Computed values

According to vdW-DF2, tetragonal PtPdCuSn (I-4m2) has an atomic volume of 18 Å^3/atom.
According to MACE-MPA-0 (machine-learned potential), BaTiSe3 (P4mm) has an atomic volume of 27 Å^3/atom.
Measurements on CO2 (Pa-3) at ambient pressure find a volume of 14.82 Å³/atom (150 K, diffraction). At the rVV10 level, rhombohedral CO2 (R-3c) (1 GPa) shows an atomic volume of 13 Å^3/atom.
According to GGA-PBEsol, trigonal Ca2OsO6 (P-3) has an atomic volume of 12 Å^3/atom.